Computed values

CdHg3Zn2Te6 (Pm), Cl replacing Te (site 3 of 6), 1 of 12 replaced by HSE -> theoretical widest gap near the Fermi level 0.593 eV, theoretical gap between filled and empty levels 0.000 eV
MgZn6O7 (Imm2) by HSE -> theoretical widest gap near the Fermi level 2.675 eV, theoretical gap between filled and empty levels 2.675 eV
CsAgAu2Se2 (C2/m), neutral Se-on-Ag antisite, 36-atom cell by LDA -> theoretical widest gap near the Fermi level 1.694 eV, theoretical gap between filled and empty levels 0.000 eV
MgSnGe2O6 (R3) by LDA -> theoretical widest gap near the Fermi level 2.892 eV, theoretical gap between filled and empty levels 2.892 eV
CaGe2O5 (P-1), Nb substituting for Ca, 16.7% Nb by DD-r²SCANH (remark: doubtful: the moment doesn't fit the electron count, so bands are partly filled on this k-mesh) -> theoretical widest gap near the Fermi level 3.116 eV, theoretical gap between filled and empty levels 0.000 eV, net spin moment of the cell 2.5 μB, largest spin moment on one atom 1.390 μB
zinc molybdate (P2/c), Mg replacing Mo, 1 of 4 replaced by rVV10 -> theoretical widest gap near the Fermi level 1.987 eV, theoretical gap between filled and empty levels 0.000 eV; vs measured: undoped ZnMoO4 (wolframite, P2/c): band gap = 3.22 eV
thallium aluminum molybdate (P-3m1), neutral interstitial Ar, 36-atom simulation cell by HSE -> theoretical widest gap near the Fermi level 5.269 eV, theoretical gap between filled and empty levels 5.269 eV
barium triselenide (P2_12_12), P replacing Se (site 2 of 3), 1 of 24 replaced by HSE -> theoretical widest gap near the Fermi level 1.107 eV, theoretical gap between filled and empty levels 0.000 eV; vs measured: undoped BaSe3 (P-421m): band gap = 1.6 eV (powder, optical absorption edge)
Y6ScAlN8 (R-3m) by M08-SO -> theoretical widest gap near the Fermi level 3.578 eV, theoretical gap between filled and empty levels 3.578 eV
CaPbTi2O6 (Amm2), neutral interstitial Ti, 40-atom simulation cell by HISS -> theoretical widest gap near the Fermi level 2.113 eV, theoretical gap between filled and empty levels 0.934 eV, largest spin moment on one atom 1.007 μB
cesium tetrachloroaluminate (Pnma), neutral missing Al atom, 24-atom simulation cell by GW (G0W0@r²SCAN) (remark: doubtful: the cell, or its vacuum, may be too small for this result) -> theoretical widest gap near the Fermi level 4.400 eV, theoretical gap between filled and empty levels 4.400 eV
Zr2Sn3Se10 (C2/m) by revTPSS -> theoretical widest gap near the Fermi level 0.493 eV, theoretical gap between filled and empty levels 0.493 eV
K2H2AlOF5 (Cmcm) by GW (G0W0@r²SCAN) -> theoretical widest gap near the Fermi level 10.23 eV, theoretical gap between filled and empty levels 10.23 eV
Y2NiZnO6 (R-3) by PBEsol+SOC -> theoretical widest gap near the Fermi level 1.262 eV, theoretical gap between filled and empty levels 1.262 eV
CaLaAgSe3 (P2_1/m), neutral missing Ca atom, 24-atom simulation cell by HSE -> theoretical widest gap near the Fermi level 1.426 eV, theoretical gap between filled and empty levels 0.000 eV
stannite copper cadmium tin sulfide by HSE12s (remark: doubtful) -> theoretical widest gap near the Fermi level 1.308 eV; vs measured: band gap = 1.38 eV
Mg3Ga2SnO8 (Cm), neutral interstitial Sn, 28-atom simulation cell by evGW0@r²SCAN -> theoretical widest gap near the Fermi level 2.215 eV, theoretical gap between filled and empty levels 2.215 eV
Ga6AlN7 (Cm) by r²SCAN+D3(BJ)-ATM -> theoretical widest gap near the Fermi level 2.512 eV, theoretical gap between filled and empty levels 2.512 eV
rock-salt GaN (Fm-3m), Al substituting for Ga, 6.25% Al by HISS -> theoretical widest gap near the Fermi level 2.784 eV, theoretical gap between filled and empty levels 2.784 eV; vs measured: undoped GaN (P63mc): band gap = 3.39 eV (300 K)
Cs2ScCl5 (P4/mmm), Hf replacing Sc, 1 of 4 replaced by ωB97X (remark: doubtful) -> theoretical widest gap near the Fermi level 5.224 eV
In2GaSe3 (C2/m) by LDA -> theoretical widest gap near the Fermi level 0.824 eV, theoretical gap between filled and empty levels 0.824 eV
Ba2CuSi2O7 (P-42_1m), Bi replacing Si, 1 of 8 replaced by r²SCAN -> theoretical widest gap near the Fermi level 2.259 eV, theoretical gap between filled and empty levels 0.867 eV
BaPbF6 (R-3m), O substituting for F, 8.33% O by HSE -> theoretical widest gap near the Fermi level 3.974 eV, theoretical gap between filled and empty levels 3.974 eV, net spin moment of the cell 1 μB, largest spin moment on one atom 0.917 μB
InGa2Al2Sb5 (Cm), Pb substituting for Ga (site 1 of 2), 1 in 6 by r²SCAN+rVV10 -> theoretical widest gap near the Fermi level 0.478 eV, theoretical gap between filled and empty levels 0.000 eV
Ga2AlP3 (P-4m2), neutral Al antisite on the Ga site (site 2 of 3), 48-atom simulation cell by GGA-PBEsol -> theoretical widest gap near the Fermi level 1.425 eV, theoretical gap between filled and empty levels 1.425 eV
Ga6AlSb7 (R3), neutral missing Sb atom (site 3 of 3), 28-atom simulation cell by HSE (remark: doubtful) -> theoretical widest gap near the Fermi level 0.737 eV, net spin moment of the cell 0.500 μB, largest spin moment on one atom 0.049 μB
GST124 (R3m), Pd replacing Sb (site 2 of 2), 1 of 8 replaced by r²SCAN+rVV10 (remark: doubtful: the moment doesn't fit the electron count, so bands are partly filled on this k-mesh) -> theoretical widest gap near the Fermi level 0.216 eV, theoretical gap between filled and empty levels 0.000 eV
InAlI4 (P2_1/m) by HSEsol -> theoretical widest gap near the Fermi level 3.402 eV, theoretical gap between filled and empty levels 3.402 eV
Cd2ZnSSe2 (Pm) by B3PW91 -> theoretical widest gap near the Fermi level 2.025 eV, theoretical gap between filled and empty levels 2.025 eV
palmierite-type Ba3Nb2O8 (R-3m), Ta substituting for Nb, 1 in 4 by DD-RSH-CAM -> theoretical widest gap near the Fermi level 7.673 eV, theoretical gap between filled and empty levels 7.673 eV
Ca2AuO2Br (R-3m), neutral missing Au atom, 24-atom simulation cell by DD-r²SCANH -> theoretical widest gap near the Fermi level 3.036 eV, theoretical gap between filled and empty levels 0.690 eV, net spin moment of the cell 1 μB, largest spin moment on one atom 0.511 μB
SrTiSi2O7 (Cmcm), Fe replacing Ti, 1 of 4 replaced by HSE -> theoretical widest gap near the Fermi level 2.592 eV, theoretical gap between filled and empty levels 2.592 eV, net spin moment of the cell 4 μB, largest spin moment on one atom 3.179 μB